- Fe2Ru3Ni3 (space group Pmmm): PET-OMat-S (machine-learned potential) mean atomic volume 12.2 Å³/atom
- wurtzite BeTe (space group #186), biaxial ε∥ = +1.5%, (0001) plane: GFN1-xTB (tight binding) mean atomic volume 22.0 Å³/atom
- NiPdP (space group #189): PET-OMat-S (machine-learned potential) mean atomic volume 12.7 Å³/atom
- SrSiP (space group #146): PBEsol mean atomic volume 22.8 Å³/atom
- zircon-type ScPO4 (space group #141), ε_[110] = -0.75%, uniaxial: PET-OMat-S (machine-learned potential) mean atomic volume 10.8 Å³/atom; vs measured: unstrained ScPO4 (I41/amd): volume 10.43 Å³/atom (diffraction)
- SnGeSi4 (space group #44), biaxial ε∥ = -1.5%, (001) plane: PET-OMat-S (machine-learned potential) mean atomic volume 22.8 Å³/atom
- Al2GaBP4 (space group #156): PBEsol mean atomic volume 18.1 Å³/atom
- Ga3PAsSb (space group #156): PBE mean atomic volume 24.8 Å³/atom
- Pb3Ti2SnO9 (space group P4mm), -0.8% biaxial strain in the (001) plane: r²SCAN mean atomic volume 13.1 Å³/atom
- SnMgLi (space group #194): MACE-MPA-0 (machine-learned potential) mean atomic volume 22.1 Å³/atom
- CSi3 (space group #115): PBEsol mean atomic volume 14.5 Å³/atom
- zinc-blende GaN (space group #216), under 4 GPa: GFN1-xTB (tight binding) mean atomic volume 12.4 Å³/atom; vs measured: GaN (P63mc) at ambient pressure: volume 11.52 Å³/atom (diffraction)
- ZnCdTe2 (space group #156), under 6 GPa: PBE mean atomic volume 28.9 Å³/atom
- fluorite MgF2, ε_[110] = -2%, uniaxial: PBE mean atomic volume 10.3 Å³/atom; vs measured: unstrained MgF2 (P42/mnm): volume 10.73 Å³/atom (diffraction)
- Ti4CN3 (space group Cmmm), -1% biaxial strain in the (001) plane: r²SCAN mean atomic volume 9.5 Å³/atom
- Ta2NbW2C5 (space group C2/m), -1.5% uniaxial strain along [001]: PBEsol mean atomic volume 10.6 Å³/atom